Simulation summary

- CaHf15Si16 (space group Cm, #8): PBEsol density 9.72 g/cm³, energy above competing phases 33 meV/atom, states at Fermi level 0.30 per eV per atom
- Li (space group Fm-3m), no spin: r²SCAN density 0.55 g/cm³, cohesive energy 1.58 eV/atom, states at Fermi level 0.466 per eV per atom [experiment: Li (Im-3m): cohesive energy 1.67 eV per atom (with the zero-point energy taken out); Li (ccp, Fm-3m): density 0.5445 g/cm³ (78 K)]